Relaxed structures from a DFT study of La on C's site in C (Fd-3m)

They can include metastable forms and reference structures, such as a clean host or a free molecule. Learned potentials proposed many of the starting structures, and made any amorphous part.

A periodic cell (C127La, charge +3, net moment 2 μB), relaxed in HSE06 with forces of up to 0.34 eV/Å left:
128
Lattice="7.1195 -7.1195 0 7.1195 0 7.1195 0 -7.1195 7.1195" pbc="T T T"
C 4.851 -3.956 1.349
C 3.148 -2.258 1.337
C 1.619 -0.71 1.589
C 6.391 -5.432 1.686
C 3.982 -4.885 2.232
C 2.227 -3.129 2.226
C 7.582 -8.5 2.265
C 5.734 -6.64 2.294
C 6.685 -7.551 3.132
C 8.45 -5.783 3.134
C 3.11 -4.004 3.113
C 1.342 -2.259 3.146
C 4.892 -2.221 3.109
C 3.147 -0.454 3.145
C 4.852 -5.769 3.16
C 6.663 -3.951 3.167
C 7.558 -10.235 4.002
C 5.784 -8.456 4.006
C 9.346 -8.459 4.016
C 4.001 -6.68 4.007
C 7.567 -6.671 4.02
C 2.227 -4.891 3.988
C 5.776 -4.886 4.031
C 4.002 -3.114 4.003
C 6.665 -2.276 4.841
C 4.856 -0.463 4.848
C 6.679 -9.342 4.895
C 4.899 -7.564 4.895
C 8.458 -7.565 4.902
C 3.148 -5.78 4.86
C 6.676 -5.783 4.905
C 10.238 -5.788 4.896
C 1.342 -3.971 4.858
C 4.892 -4.008 4.897
C 8.458 -4.01 4.896
C 3.111 -2.226 4.892
C 7.583 -11.971 5.737
C 2.271 -6.673 5.741
C 5.784 -10.232 5.782
C 9.346 -10.22 5.778
C 4.01 -8.457 5.78
C 7.564 -8.452 5.785
C 11.104 -8.464 5.774
C 5.787 -6.676 5.786
C 9.345 -6.674 5.786
C 4.017 -4.893 5.78
C 7.568 -4.899 5.786
C 5.777 -3.141 5.773
C 6.411 -0.789 6.331
C 1.623 -5.524 6.407
C 6.685 -11.104 6.686
C 4.899 -9.342 6.673
C 8.459 -9.335 6.672
C 3.134 -7.562 6.675
C 6.679 -7.563 6.674
C 10.231 -7.567 6.67
C 4.904 -5.785 6.672
C 8.458 -5.787 6.674
C 12.008 -5.797 6.686
C 3.148 -3.972 6.664
C 6.676 -4.017 6.67
C 10.238 -4.01 6.674
C 4.855 -2.27 6.656
C 8.453 -2.249 6.669
C 12.86 -8.522 7.529
La 7.4 -13.776 7.574
C 9.391 -11.975 7.557
C 5.732 -11.942 7.598
C 4.001 -10.23 7.557
C 7.567 -10.217 7.566
C 11.122 -10.238 7.567
C 2.271 -8.497 7.564
C 5.787 -8.451 7.561
C 9.345 -8.451 7.563
C 4.018 -6.676 7.561
C 7.566 -6.675 7.562
C 11.115 -6.675 7.562
C 5.788 -4.899 7.563
C 9.344 -4.899 7.561
C 7.568 -3.133 7.558
C 10.238 -9.341 8.45
C 8.458 -7.563 8.45
C 12.008 -7.551 8.439
C 3.134 -5.79 8.447
C 6.679 -5.787 8.45
C 4.9 -4.009 8.45
C 6.686 -2.246 8.439
C 8.45 -11.103 8.454
C 6.676 -9.332 8.454
C 4.904 -7.565 8.452
C 10.23 -5.783 8.454
C 8.458 -4.014 8.452
C 11.13 -12.013 9.344
C 9.351 -10.228 9.345
C 12.904 -10.239 9.342
C 4.016 -8.457 9.343
C 7.568 -8.451 9.338
C 11.129 -8.455 9.342
C 5.788 -6.674 9.338
C 9.344 -6.676 9.338
C 7.564 -4.899 9.338
C 9.388 -13.799 9.379
C 7.557 -11.933 9.424
C 5.775 -10.206 9.351
C 10.24 -11.125 10.232
C 8.458 -9.341 10.228
C 12.021 -9.344 10.229
C 6.676 -7.567 10.22
C 10.238 -7.563 10.228
C 4.9 -5.787 10.228
C 8.458 -5.785 10.223
C 6.679 -4.008 10.229
C 11.122 -13.789 11.118
C 9.351 -12.012 11.128
C 12.904 -12.015 11.118
C 7.574 -10.234 11.123
C 11.129 -10.235 11.121
C 5.777 -8.464 11.096
C 9.352 -8.458 11.114
C 7.568 -6.679 11.105
C 12.021 -11.127 12.013
C 10.24 -9.346 12.01
C 8.453 -7.568 11.989
C 6.686 -5.798 11.992
C 12.861 -13.828 12.836
C 7.563 -8.533 12.824
C 11.129 -12.014 12.901
C 9.352 -10.243 12.898

A periodic cell (C127La, charge +2, net moment 3 μB), relaxed in HSE06 with forces of up to 0.16 eV/Å left:
128
Lattice="7.1195 -7.1195 0 7.1195 0 7.1195 0 -7.1195 7.1195" pbc="T T T"
C 4.853 -3.958 1.346
C 3.147 -2.256 1.338
C 1.625 -0.714 1.603
C 6.405 -5.45 1.664
C 3.983 -4.885 2.232
C 2.226 -3.129 2.228
C 7.584 -8.499 2.27
C 5.73 -6.632 2.293
C 6.684 -7.549 3.131
C 8.448 -5.78 3.134
C 3.11 -4.004 3.114
C 1.339 -2.257 3.148
C 4.893 -2.22 3.111
C 3.146 -0.447 3.146
C 4.854 -5.771 3.159
C 6.673 -3.952 3.165
C 7.559 -10.233 4.004
C 5.784 -8.452 4.006
C 9.346 -8.457 4.02
C 4 -6.675 4.008
C 7.565 -6.669 4.02
C 2.226 -4.89 3.989
C 5.777 -4.882 4.028
C 4 -3.113 4.004
C 6.673 -2.274 4.843
C 4.854 -0.455 4.849
C 6.677 -9.34 4.897
C 4.898 -7.561 4.896
C 8.456 -7.562 4.903
C 3.145 -5.779 4.863
C 6.674 -5.78 4.904
C 10.237 -5.785 4.898
C 1.339 -3.97 4.861
C 4.892 -4.006 4.898
C 8.456 -4.006 4.896
C 3.11 -2.223 4.895
C 7.582 -11.968 5.739
C 2.267 -6.666 5.742
C 5.784 -10.23 5.785
C 9.345 -10.218 5.781
C 4.009 -8.455 5.782
C 11.103 -8.461 5.776
C 7.563 -8.449 5.787
C 5.786 -6.673 5.788
C 9.343 -6.672 5.787
C 4.016 -4.891 5.781
C 7.566 -4.896 5.787
C 5.777 -3.137 5.773
C 6.405 -0.774 6.341
C 1.619 -5.517 6.408
C 6.683 -11.105 6.687
C 4.898 -9.34 6.676
C 8.456 -9.334 6.675
C 3.132 -7.559 6.678
C 6.677 -7.561 6.676
C 10.229 -7.564 6.672
C 4.902 -5.783 6.674
C 8.456 -5.785 6.675
C 12.009 -5.796 6.687
C 3.145 -3.972 6.67
C 6.674 -4.013 6.671
C 10.237 -4.007 6.676
C 4.854 -2.268 6.662
C 8.448 -2.244 6.671
C 12.85 -8.522 7.523
La 7.402 -13.799 7.568
C 9.386 -11.97 7.557
C 5.73 -11.942 7.603
C 4 -10.229 7.562
C 7.565 -10.217 7.568
C 11.119 -10.237 7.565
C 2.269 -8.496 7.571
C 5.786 -8.449 7.563
C 9.343 -8.449 7.565
C 4.015 -6.673 7.564
C 7.565 -6.673 7.564
C 11.114 -6.673 7.564
C 5.786 -4.897 7.564
C 9.343 -4.896 7.563
C 7.565 -3.129 7.559
C 12.009 -7.55 8.44
C 3.131 -5.788 8.449
C 6.684 -2.241 8.44
C 8.448 -11.102 8.457
C 6.674 -9.333 8.457
C 10.237 -9.339 8.452
C 4.902 -7.563 8.454
C 8.456 -7.562 8.452
C 6.677 -5.785 8.452
C 10.229 -5.781 8.455
C 4.898 -4.006 8.451
C 8.457 -4.012 8.453
C 11.128 -12.011 9.345
C 9.349 -10.226 9.346
C 12.904 -10.235 9.343
C 4.016 -8.456 9.347
C 11.129 -8.451 9.342
C 7.566 -8.45 9.34
C 5.786 -6.673 9.34
C 9.343 -6.674 9.34
C 7.563 -4.897 9.34
C 9.388 -13.8 9.386
C 7.547 -11.931 9.424
C 5.776 -10.209 9.354
C 10.237 -11.122 10.234
C 8.456 -9.34 10.231
C 12.02 -9.34 10.231
C 6.674 -7.566 10.223
C 10.237 -7.561 10.23
C 4.898 -5.785 10.231
C 8.456 -5.784 10.225
C 6.677 -4.006 10.231
C 11.119 -13.79 11.119
C 9.349 -12.01 11.13
C 12.904 -12.013 11.121
C 7.568 -10.233 11.124
C 11.127 -10.233 11.123
C 5.777 -8.463 11.1
C 9.349 -8.455 11.117
C 7.565 -6.677 11.108
C 12.02 -11.125 12.015
C 10.238 -9.343 12.013
C 8.448 -7.566 11.993
C 6.683 -5.797 11.996
C 12.851 -13.832 12.834
C 7.548 -8.533 12.823
C 11.129 -12.014 12.904
C 9.349 -10.24 12.901

A periodic cell (C127La, charge +2, net moment 1 μB), relaxed in DD-RSH-CAM with forces of up to 0.33 eV/Å left:
128
Lattice="7.1195 -7.1195 0 7.1195 0 7.1195 0 -7.1195 7.1195" pbc="T T T"
C 3.153 -2.265 1.325
C 4.828 -3.929 1.351
C 1.594 -0.715 1.462
C 6.326 -5.366 1.698
C 7.599 -8.508 2.24
C 3.966 -4.87 2.24
C 2.228 -3.128 2.224
C 5.698 -6.607 2.314
C 6.686 -7.541 3.12
C 8.434 -5.786 3.116
C 3.1 -3.999 3.122
C 1.344 -2.251 3.137
C 4.888 -2.207 3.12
C 3.134 -0.452 3.132
C 4.833 -5.751 3.176
C 6.656 -3.931 3.18
C 7.561 -10.235 4.003
C 5.787 -8.452 3.995
C 9.344 -8.456 4.012
C 3.992 -6.673 4.015
C 7.562 -6.668 4.013
C 2.221 -4.892 3.998
C 5.766 -4.871 4.041
C 3.997 -3.108 4.01
C 6.681 -9.34 4.89
C 4.902 -7.562 4.889
C 8.457 -7.563 4.897
C 3.136 -5.785 4.873
C 6.671 -5.779 4.902
C 10.238 -5.791 4.891
C 1.339 -3.977 4.873
C 4.886 -3.999 4.909
C 8.458 -4.015 4.886
C 6.68 -2.268 4.852
C 3.112 -2.22 4.897
C 4.874 -0.453 4.873
C 2.262 -6.694 5.747
C 7.576 -11.989 5.754
C 5.785 -10.229 5.779
C 9.344 -10.22 5.784
C 4.019 -8.461 5.77
C 11.113 -8.457 5.782
C 7.563 -8.449 5.783
C 5.786 -6.674 5.784
C 9.344 -6.674 5.783
C 4.009 -4.892 5.787
C 7.567 -4.899 5.783
C 5.781 -3.13 5.779
C 1.58 -5.591 6.436
C 6.541 -0.739 6.4
C 6.675 -11.1 6.693
C 4.9 -9.342 6.67
C 8.456 -9.333 6.673
C 3.143 -7.58 6.666
C 6.677 -7.562 6.672
C 10.232 -7.563 6.672
C 4.901 -5.786 6.672
C 8.457 -5.787 6.672
C 12.012 -5.786 6.697
C 3.137 -3.977 6.672
C 6.677 -4.016 6.669
C 10.242 -4.014 6.67
C 4.867 -2.256 6.666
C 8.475 -2.269 6.655
C 2.301 -8.541 7.544
C 12.882 -8.517 7.524
C 9.378 -11.987 7.551
C 5.689 -11.9 7.614
C 3.996 -10.226 7.559
C 7.56 -10.213 7.568
C 11.123 -10.235 7.564
C 5.786 -8.449 7.56
C 9.344 -8.449 7.564
C 4.016 -6.682 7.556
C 7.565 -6.674 7.561
C 11.113 -6.668 7.565
C 5.787 -4.9 7.562
C 9.344 -4.899 7.56
C 7.574 -3.137 7.552
La 7.338 -13.717 7.749
C 10.239 -9.34 8.448
C 12.009 -7.54 8.443
C 3.129 -5.797 8.439
C 4.898 -4.011 8.448
C 6.691 -2.251 8.437
C 8.438 -11.1 8.455
C 6.67 -9.327 8.458
C 4.901 -7.565 8.452
C 8.456 -7.562 8.452
C 6.678 -5.787 8.451
C 10.226 -5.779 8.457
C 8.459 -4.016 8.451
C 9.378 -13.825 9.346
C 11.127 -12.019 9.339
C 9.348 -10.229 9.342
C 12.907 -10.242 9.338
C 4.012 -8.457 9.342
C 11.132 -8.452 9.339
C 7.566 -8.449 9.341
C 5.787 -6.676 9.339
C 9.343 -6.674 9.34
C 7.565 -4.9 9.34
C 7.522 -11.903 9.438
C 5.763 -10.189 9.362
C 10.238 -11.129 10.225
C 8.458 -9.342 10.227
C 12.024 -9.344 10.224
C 6.676 -7.565 10.227
C 10.24 -7.562 10.227
C 4.899 -5.79 10.229
C 8.457 -5.786 10.228
C 6.68 -4.01 10.23
C 11.124 -13.796 11.12
C 9.347 -12.019 11.115
C 12.906 -12.019 11.12
C 7.568 -10.227 11.128
C 11.131 -10.239 11.115
C 5.783 -8.458 11.113
C 9.356 -8.461 11.108
C 7.571 -6.682 11.111
C 12.023 -11.129 12.01
C 10.245 -9.353 12.003
C 8.463 -7.581 11.986
C 6.69 -5.798 12.001
C 7.586 -8.546 12.821
C 12.896 -13.828 12.864
C 11.131 -12.019 12.899
C 9.358 -10.26 12.887

A periodic cell (C127La, charge +1), relaxed in DD-RSH-CAM with forces of up to 0.18 eV/Å left:
128
Lattice="7.1195 -7.1195 0 7.1195 0 7.1195 0 -7.1195 7.1195" pbc="T T T"
C 3.148 -2.256 1.318
C 4.823 -3.931 1.353
C 1.578 -0.686 1.433
C 6.288 -5.391 1.724
C 7.598 -8.491 2.226
C 3.961 -4.872 2.246
C 2.226 -3.122 2.221
C 5.676 -6.606 2.331
C 6.679 -7.539 3.118
C 8.431 -5.789 3.116
C 3.097 -3.997 3.12
C 1.341 -2.242 3.129
C 4.888 -2.205 3.12
C 3.134 -0.448 3.13
C 4.822 -5.766 3.187
C 6.652 -3.933 3.184
C 7.567 -10.237 3.999
C 5.791 -8.457 3.994
C 9.345 -8.454 4.01
C 3.993 -6.676 4.013
C 7.56 -6.67 4.013
C 2.226 -4.897 3.996
C 5.76 -4.873 4.045
C 3.998 -3.108 4.01
C 6.683 -9.347 4.89
C 4.905 -7.568 4.886
C 8.456 -7.565 4.896
C 3.148 -5.8 4.861
C 6.67 -5.78 4.903
C 10.238 -5.792 4.889
C 1.341 -3.989 4.876
C 4.888 -3.997 4.912
C 8.458 -4.015 4.885
C 6.688 -2.257 4.86
C 3.113 -2.221 4.897
C 4.879 -0.446 4.875
C 7.598 -12.011 5.746
C 2.297 -6.699 5.708
C 5.791 -10.243 5.78
C 9.345 -10.227 5.783
C 4.027 -8.47 5.767
C 7.565 -8.455 5.782
C 11.117 -8.454 5.783
C 5.788 -6.678 5.782
C 9.344 -6.676 5.782
C 4.011 -4.897 5.781
C 7.567 -4.899 5.782
C 5.785 -3.121 5.782
C 1.576 -5.684 6.433
C 6.577 -0.691 6.426
C 6.68 -11.12 6.697
C 4.905 -9.352 6.669
C 8.456 -9.341 6.672
C 3.153 -7.586 6.65
C 6.678 -7.566 6.671
C 10.233 -7.564 6.673
C 4.903 -5.789 6.669
C 8.457 -5.787 6.671
C 12.011 -5.788 6.699
C 3.135 -3.988 6.67
C 6.68 -4.012 6.669
C 10.242 -4.014 6.669
C 8.478 -2.262 6.651
C 4.879 -2.242 6.671
C 9.382 -12.011 7.525
C 2.297 -8.529 7.537
C 12.9 -8.493 7.529
C 4.019 -6.687 7.55
C 7.576 -3.13 7.55
C 5.677 -11.906 7.63
C 3.993 -10.225 7.562
C 7.56 -10.224 7.566
C 11.127 -10.237 7.558
C 5.788 -8.455 7.559
C 9.344 -8.455 7.561
C 7.567 -6.678 7.559
C 11.113 -6.67 7.567
C 5.79 -4.901 7.558
C 9.344 -4.899 7.559
La 7.37 -13.608 7.752
C 8.432 -11.12 8.448
C 10.239 -9.347 8.445
C 4.903 -7.568 8.448
C 8.457 -7.566 8.45
C 12.011 -7.538 8.45
C 3.132 -5.803 8.433
C 6.68 -5.789 8.448
C 4.902 -4.011 8.445
C 8.459 -4.012 8.448
C 6.694 -2.241 8.434
C 6.671 -9.335 8.457
C 10.225 -5.779 8.458
C 9.382 -13.83 9.345
C 11.129 -12.023 9.333
C 9.345 -10.244 9.334
C 12.912 -10.24 9.334
C 4.011 -8.456 9.34
C 7.567 -8.455 9.338
C 11.132 -8.457 9.335
C 5.79 -6.679 9.336
C 9.344 -6.678 9.338
C 7.568 -4.901 9.336
C 7.498 -11.909 9.447
C 5.76 -10.192 9.365
C 10.239 -11.136 10.22
C 8.459 -9.352 10.222
C 12.026 -9.348 10.221
C 6.68 -7.569 10.225
C 10.242 -7.568 10.223
C 4.902 -5.792 10.226
C 8.46 -5.789 10.225
C 6.683 -4.011 10.226
C 11.127 -13.798 11.12
C 9.345 -12.022 11.113
C 12.912 -12.023 11.116
C 7.563 -10.225 11.131
C 11.133 -10.245 11.111
C 5.785 -8.455 11.115
C 9.359 -8.471 11.097
C 7.576 -6.687 11.107
C 12.026 -11.136 12.008
C 10.248 -9.359 11.998
C 8.478 -7.586 11.975
C 6.694 -5.802 11.996
C 7.592 -8.528 12.828
C 12.9 -13.827 12.864
C 11.133 -12.022 12.9
C 9.359 -10.26 12.886

A periodic cell (C127La, net moment 1 μB), relaxed in DD-RSH-CAM with forces of up to 0.18 eV/Å left:
128
Lattice="7.1195 -7.1195 0 7.1195 0 7.1195 0 -7.1195 7.1195" pbc="T T T"
C 4.837 -3.946 1.342
C 3.151 -2.259 1.319
C 1.611 -0.709 1.524
C 6.316 -5.421 1.695
C 7.605 -8.497 2.247
C 3.971 -4.879 2.239
C 2.228 -3.126 2.223
C 5.697 -6.614 2.309
C 6.683 -7.545 3.117
C 8.438 -5.792 3.116
C 3.104 -4.002 3.115
C 1.336 -2.25 3.136
C 4.893 -2.212 3.115
C 3.144 -0.443 3.137
C 4.838 -5.777 3.171
C 6.665 -3.949 3.169
C 7.568 -10.236 4.001
C 5.79 -8.454 3.996
C 9.347 -8.456 4.012
C 3.999 -6.674 4.007
C 7.562 -6.672 4.011
C 2.228 -4.895 3.992
C 5.767 -4.879 4.034
C 4.001 -3.111 4.006
C 6.681 -9.346 4.891
C 4.902 -7.566 4.888
C 8.457 -7.565 4.896
C 3.151 -5.799 4.858
C 6.673 -5.781 4.9
C 10.237 -5.79 4.891
C 1.336 -3.982 4.868
C 4.894 -4.002 4.905
C 8.457 -4.011 4.888
C 6.688 -2.261 4.856
C 3.113 -2.222 4.895
C 4.869 -0.443 4.864
C 7.606 -11.99 5.74
C 2.29 -6.67 5.72
C 5.79 -10.24 5.783
C 9.347 -10.225 5.78
C 4.019 -8.463 5.775
C 7.565 -8.454 5.783
C 11.113 -8.458 5.779
C 5.788 -6.677 5.783
C 9.343 -6.676 5.783
C 4.015 -4.894 5.779
C 7.566 -4.898 5.783
C 5.782 -3.126 5.779
C 1.61 -5.593 6.411
C 6.476 -0.724 6.395
C 6.683 -11.12 6.691
C 4.902 -9.349 6.671
C 8.457 -9.341 6.672
C 3.141 -7.574 6.663
C 6.678 -7.566 6.671
C 10.231 -7.565 6.672
C 4.904 -5.787 6.67
C 8.457 -5.787 6.671
C 12.01 -5.792 6.692
C 3.145 -3.979 6.674
C 6.678 -4.011 6.669
C 10.239 -4.011 6.671
C 4.869 -2.254 6.675
C 8.464 -2.246 6.664
C 9.392 -11.988 7.523
C 12.873 -8.502 7.522
C 5.698 -11.928 7.621
C 3.999 -10.23 7.564
C 7.562 -10.226 7.565
C 11.125 -10.236 7.557
C 2.29 -8.518 7.565
C 5.788 -8.454 7.56
C 9.343 -8.454 7.561
C 4.017 -6.682 7.555
C 7.566 -6.676 7.561
C 11.114 -6.673 7.564
C 5.789 -4.899 7.56
C 9.343 -4.898 7.56
C 7.571 -3.126 7.555
La 7.421 -13.68 7.677
C 8.439 -11.121 8.445
C 10.237 -9.346 8.447
C 4.904 -7.567 8.45
C 12.01 -7.545 8.445
C 3.13 -5.798 8.438
C 6.678 -5.787 8.45
C 4.9 -4.008 8.448
C 8.458 -4.011 8.45
C 6.69 -2.236 8.437
C 6.673 -9.337 8.456
C 8.457 -7.566 8.45
C 10.227 -5.781 8.456
C 11.128 -12.02 9.336
C 9.344 -10.24 9.337
C 12.91 -10.237 9.336
C 4.016 -8.458 9.343
C 7.566 -8.454 9.339
C 11.129 -8.454 9.336
C 5.789 -6.677 9.338
C 9.343 -6.677 9.339
C 7.566 -4.899 9.338
C 9.391 -13.833 9.368
C 7.508 -11.932 9.424
C 5.767 -10.203 9.358
C 10.237 -11.132 10.225
C 8.457 -9.349 10.226
C 12.023 -9.345 10.224
C 6.678 -7.568 10.226
C 10.239 -7.566 10.227
C 4.9 -5.789 10.229
C 8.458 -5.787 10.226
C 6.681 -4.008 10.229
C 11.125 -13.798 11.12
C 9.343 -12.02 11.116
C 12.91 -12.021 11.12
C 7.561 -10.231 11.126
C 11.13 -10.241 11.116
C 5.782 -8.458 11.111
C 9.351 -8.463 11.109
C 7.571 -6.683 11.111
C 12.023 -11.132 12.012
C 10.243 -9.352 12.005
C 8.464 -7.573 11.991
C 6.691 -5.8 12.001
C 7.561 -8.519 12.837
C 12.874 -13.834 12.854
C 11.129 -12.02 12.902
C 9.351 -10.248 12.894

A periodic cell (C127La, charge -1), relaxed in DD-RSH-CAM with forces of up to 0.25 eV/Å left:
128
Lattice="7.1195 -7.1195 0 7.1195 0 7.1195 0 -7.1195 7.1195" pbc="T T T"
C 4.857 -3.966 1.328
C 3.151 -2.259 1.325
C 6.384 -5.481 1.636
C 1.626 -0.716 1.602
C 3.986 -4.888 2.23
C 2.229 -3.128 2.227
C 7.613 -8.503 2.271
C 5.727 -6.628 2.282
C 6.686 -7.553 3.119
C 8.448 -5.792 3.118
C 3.111 -4.007 3.11
C 1.329 -2.257 3.145
C 4.897 -2.221 3.109
C 3.151 -0.437 3.146
C 4.857 -5.789 3.152
C 6.68 -3.966 3.152
C 7.568 -10.235 4.002
C 5.788 -8.451 4.001
C 9.349 -8.458 4.016
C 4.003 -6.67 4.003
C 7.564 -6.673 4.01
C 2.229 -4.891 3.989
C 5.777 -4.888 4.02
C 4.003 -3.115 4.002
C 6.679 -9.345 4.892
C 4.898 -7.563 4.892
C 8.457 -7.565 4.898
C 3.151 -5.793 4.859
C 6.675 -5.783 4.898
C 10.236 -5.787 4.893
C 1.329 -3.973 4.86
C 4.897 -4.009 4.896
C 8.454 -4.005 4.893
C 6.68 -2.264 4.853
C 3.111 -2.223 4.895
C 4.857 -0.441 4.853
C 7.613 -11.966 5.734
C 2.279 -6.636 5.733
C 5.788 -10.236 5.786
C 9.349 -10.221 5.778
C 4.008 -8.454 5.784
C 7.565 -8.453 5.784
C 11.106 -8.462 5.775
C 5.787 -6.674 5.784
C 9.342 -6.675 5.784
C 4.018 -4.89 5.777
C 7.564 -4.896 5.784
C 5.777 -3.132 5.775
C 1.626 -5.515 6.403
C 6.384 -0.749 6.369
C 6.686 -11.118 6.684
C 4.898 -9.345 6.674
C 8.457 -9.34 6.672
C 3.127 -7.559 6.678
C 6.677 -7.564 6.673
C 10.23 -7.567 6.67
C 4.902 -5.784 6.672
C 8.456 -5.785 6.672
C 12.011 -5.797 6.684
C 3.151 -3.972 6.68
C 6.675 -4.01 6.67
C 10.236 -4.006 6.675
C 4.857 -2.264 6.676
C 8.449 -2.231 6.679
C 9.398 -11.965 7.524
C 12.847 -8.513 7.516
La 7.51 -13.795 7.562
C 5.728 -11.956 7.608
C 4.004 -10.234 7.568
C 7.565 -10.227 7.564
C 11.123 -10.235 7.557
C 2.279 -8.504 7.601
C 5.787 -8.453 7.563
C 9.342 -8.453 7.562
C 4.013 -6.675 7.562
C 7.564 -6.675 7.562
C 11.116 -6.675 7.562
C 5.787 -4.896 7.562
C 9.342 -4.897 7.562
C 7.565 -3.122 7.56
C 8.449 -11.119 8.445
C 10.236 -9.344 8.45
C 12.011 -7.553 8.441
C 3.127 -5.79 8.446
C 6.686 -2.231 8.441
C 6.675 -9.339 8.454
C 4.902 -7.565 8.453
C 8.456 -7.565 8.452
C 6.677 -5.785 8.452
C 10.23 -5.783 8.454
C 4.898 -4.005 8.45
C 8.457 -4.01 8.453
C 11.127 -12.016 9.341
C 5.777 -10.217 9.35
C 9.343 -10.234 9.341
C 12.907 -10.233 9.339
C 4.018 -8.459 9.347
C 7.564 -8.453 9.34
C 11.125 -8.452 9.339
C 5.787 -6.675 9.341
C 9.342 -6.675 9.34
C 7.565 -4.897 9.34
C 9.398 -13.834 9.392
C 7.526 -11.957 9.4
C 10.235 -11.126 10.23
C 8.454 -9.344 10.232
C 12.02 -9.342 10.229
C 6.675 -7.567 10.226
C 10.236 -7.563 10.232
C 4.898 -5.786 10.233
C 8.457 -5.784 10.227
C 6.679 -4.005 10.232
C 11.123 -13.799 11.122
C 9.343 -12.016 11.122
C 12.907 -12.018 11.123
C 7.557 -10.235 11.122
C 11.125 -10.234 11.122
C 5.777 -8.462 11.105
C 9.343 -8.454 11.121
C 7.565 -6.677 11.114
C 12.019 -11.127 12.015
C 10.235 -9.343 12.014
C 8.449 -7.558 12.006
C 6.687 -5.797 12.005
C 12.847 -13.841 12.843
C 7.526 -8.512 12.844
C 11.125 -12.017 12.905
C 9.343 -10.235 12.903

A periodic cell (C127La, charge +3, net moment 2 μB), relaxed in DD-RSH-CAM with forces of up to 0.15 eV/Å left:
128
Lattice="7.1195 -7.1195 0 7.1195 0 7.1195 0 -7.1195 7.1195" pbc="T T T"
C 4.851 -3.956 1.35
C 3.149 -2.259 1.337
C 1.625 -0.718 1.594
C 6.382 -5.427 1.691
C 3.981 -4.885 2.233
C 2.227 -3.13 2.226
C 7.582 -8.502 2.267
C 5.733 -6.641 2.295
C 6.686 -7.552 3.134
C 8.449 -5.783 3.135
C 3.11 -4.004 3.113
C 1.343 -2.259 3.147
C 4.891 -2.22 3.109
C 3.147 -0.454 3.144
C 4.851 -5.768 3.161
C 6.664 -3.95 3.167
C 7.559 -10.235 4.002
C 5.784 -8.456 4.006
C 9.346 -8.459 4.017
C 4.002 -6.68 4.006
C 7.566 -6.671 4.021
C 2.227 -4.892 3.987
C 5.775 -4.884 4.031
C 4.002 -3.115 4.003
C 6.665 -2.277 4.841
C 4.856 -0.464 4.849
C 6.68 -9.342 4.895
C 4.9 -7.563 4.896
C 8.458 -7.565 4.902
C 3.149 -5.78 4.859
C 6.675 -5.782 4.905
C 10.239 -5.788 4.897
C 1.343 -3.97 4.858
C 4.891 -4.009 4.897
C 8.458 -4.009 4.895
C 3.111 -2.226 4.892
C 7.583 -11.969 5.735
C 2.272 -6.673 5.739
C 5.784 -10.231 5.781
C 9.347 -10.219 5.779
C 4.011 -8.458 5.779
C 7.564 -8.451 5.786
C 11.103 -8.464 5.774
C 5.788 -6.676 5.786
C 9.344 -6.674 5.786
C 4.017 -4.894 5.781
C 7.568 -4.899 5.786
C 5.777 -3.141 5.773
C 6.404 -0.793 6.327
C 1.629 -5.519 6.399
C 6.686 -11.103 6.686
C 4.9 -9.342 6.674
C 8.459 -9.335 6.672
C 3.136 -7.562 6.675
C 6.678 -7.563 6.674
C 10.229 -7.567 6.67
C 4.904 -5.785 6.672
C 8.457 -5.787 6.674
C 12.008 -5.798 6.688
C 3.148 -3.972 6.665
C 6.676 -4.017 6.67
C 10.239 -4.01 6.674
C 4.855 -2.269 6.655
C 8.453 -2.25 6.668
C 12.86 -8.521 7.53
La 7.404 -13.771 7.576
C 9.39 -11.974 7.556
C 5.732 -11.942 7.597
C 4.001 -10.231 7.558
C 7.567 -10.216 7.566
C 11.123 -10.238 7.566
C 2.272 -8.5 7.563
C 5.788 -8.451 7.561
C 9.344 -8.451 7.563
C 4.019 -6.676 7.561
C 7.566 -6.675 7.562
C 11.113 -6.675 7.563
C 5.788 -4.899 7.563
C 9.344 -4.899 7.561
C 7.568 -3.134 7.557
C 10.239 -9.34 8.449
C 8.457 -7.563 8.45
C 12.008 -7.55 8.439
C 3.134 -5.79 8.446
C 6.678 -5.787 8.45
C 4.9 -4.009 8.45
C 6.687 -2.247 8.439
C 8.45 -11.102 8.454
C 6.675 -9.332 8.455
C 4.904 -7.565 8.452
C 10.229 -5.783 8.454
C 8.458 -4.015 8.452
C 11.13 -12.013 9.344
C 9.352 -10.227 9.345
C 12.903 -10.239 9.342
C 4.017 -8.457 9.343
C 7.568 -8.451 9.338
C 11.13 -8.455 9.342
C 5.788 -6.674 9.338
C 9.344 -6.676 9.338
C 7.564 -4.899 9.338
C 9.387 -13.8 9.379
C 7.555 -11.932 9.424
C 5.775 -10.206 9.353
C 10.24 -11.125 10.232
C 8.458 -9.342 10.228
C 12.022 -9.344 10.23
C 6.676 -7.568 10.22
C 10.239 -7.563 10.227
C 4.9 -5.788 10.228
C 8.458 -5.785 10.222
C 6.679 -4.009 10.229
C 11.122 -13.79 11.119
C 9.352 -12.012 11.129
C 12.904 -12.014 11.118
C 7.573 -10.234 11.123
C 11.129 -10.235 11.121
C 5.777 -8.464 11.096
C 9.353 -8.459 11.113
C 7.568 -6.68 11.104
C 12.022 -11.127 12.013
C 10.24 -9.346 12.01
C 8.453 -7.569 11.988
C 6.688 -5.798 11.991
C 12.862 -13.827 12.837
C 7.562 -8.534 12.823
C 11.13 -12.015 12.901
C 9.353 -10.244 12.898
